First-principles data

Crystal; Space group; System; lab value; Theory; Remark; Result
Li2MnOSe; P42/mmc; -; -; r²SCAN; -; volume 13.1 Å³ per atom
orthorhombic FeI4Y4; No. 72; -; -; r2SCAN+rVV10; -; volume 35.0 Å³ per atom
tetragonal silver orthovanadate (Ag3VO4); No. 121; -; -; r²SCAN; -; "density 6.00 g/cm³; energy above competing phases 37 meV/atom; cohesive energy 4.29 eV/atom"
tetragonal Ge2HoNbRu4; No. 141; ISPIN = 1; -; GGA-PBE; -; density 10.77 g/cm³
orthorhombic CoCsO2; No. 43; -; CoCsO2 (Cmce): ordered moment 2.628 μB (for Co, 300 K, neutron powder diffraction); r2SCAN+U; -; "largest atomic moment 2.70 μB; magnetisation 0.00 T; lead of parallel spins over the best other order -293 meV per magnetic atom"
ZnCo2F6; P42/mnm; -; -; r2SCAN+U; -; "largest atomic moment 2.64 μB; magnetisation 0.00 T; lead of parallel spins over the best other order -6.5 meV per magnetic atom"
orthorhombic AlInO3; No. 62; -; -; GGA-PBE; -; volume 10.1 Å³ per atom
rhombohedral K5Nd2Te3; No. 166; -; -; r²SCAN; 4f moments left out; net moment 0.00 μB per atom
trigonal IIrTh; No. 164; -; -; r2SCAN+rVV10; -; volume 30.6 Å³ per atom
monoclinic Lu2O9Pm4; No. 8; -; -; r²SCAN; -; energy of formation -3.72 eV per atom
tetragonal Ir2OsPdTa4; No. 123; -; -; r²SCAN; -; net moment 0.00 μB per atom
hexagonal B2ZnZr2; No. 187; -; -; GGA-PBE; -; energy of formation -0.63 eV per atom
D022 vanadium trialuminide; -; (101)-oriented surface; -; r²SCAN; -; work function 4.37 eV
monoclinic F6LiMoSn; No. 8; -; -; r²SCAN; -; "density 4.17 g/cm³; energy above competing phases 57 meV/atom; cohesive energy 4.36 eV/atom"
orthorhombic CoFe3P2; No. 26; -; -; GGA-PBE; -; energy of formation -0.52 eV per atom
Nb2Ni21Be6; Fm-3m; -; -; r²SCAN; -; volume 10.3 Å³ per atom